Task: estimate the HSEsol result for Rb2AgPtBr6 (P-1).
Answer: largest atom-resolved magnetic moment 0.45 μB and saturation magnetization 0.00 T

Task: estimate the DFT-PBE result for MgCl2 (anhydrous magnesium chloride) (Pnnm, no. 58) (non-spin-polarized).
Answer: calculated minimum vertical gap between the valence and conduction bands 4.54 eV
When MgCl2 (R-3m) is measured, the band gap is 9.2 eV.

Task: estimate the DFT-r2SCAN result for MnCu4In (F-43m, no. 216).
Answer: largest atom-resolved magnetic moment 4.21 μB, saturation magnetization 0.59 T, magnitude of the spin polarization at the Fermi level 30 % and energy of the lowest non-ferromagnetic order relative to the ferromagnetic state 68.1 meV per magnetic atom
In the lab, MnCu4In (P63mc) shows an ordered moment of 4.5 μB (for Mn, at 22 K, by neutron diffraction).

Q: What does DFT-HSE06 give for Na2ZnSe2 (Ibam)?
A: The calculated band gap is 2.88 eV.
In experiments on it, the band gap is 2.9 eV (powder, diffuse reflectance).

Q: What does DFT-r2SCAN give for TlCdI3 (Pnma)?
A: The heat of formation is -0.74 eV per atom.

Task: estimate the DFT-r2SCAN result for KPrTe4 (P4/nbm, no. 125) (remark: 4f moments left out).
Answer: magnetic moment per atom 0.00 Bohr magnetons per atom

Q: What does DFT-r2SCAN give for LaYO3 (R-3)?
A: The volume is 16.1 Å3/atom.

Task: estimate the DFT-PBE result for ZrSiO (P4/nmm, no. 129).
Answer: magnetic moment per atom 0.00 Bohr magnetons per atom

Q: What does DFT-HSE06 give for NaCu2InI6 (C2, no. 5)?
A: The calculated band gap is 1.85 eV.

Task: estimate the DFT-r2SCAN result for AgFe3Se5 (Pc, no. 7).
Answer: heat of formation -0.33 eV per atom

Task: estimate the r2SCAN+rVV10 result for AgAu2SI (P21, no. 4).
Answer: heat of formation -0.10 eV per atom

Task: estimate the DFT-r2SCAN result for Li2NiGe (I4/mmm, no. 139).
Answer: theoretical density 4.77 g/cc, cohesive energy of the solid 3.13 eV per atom and density of states at the Fermi energy 0.408 per eV per atom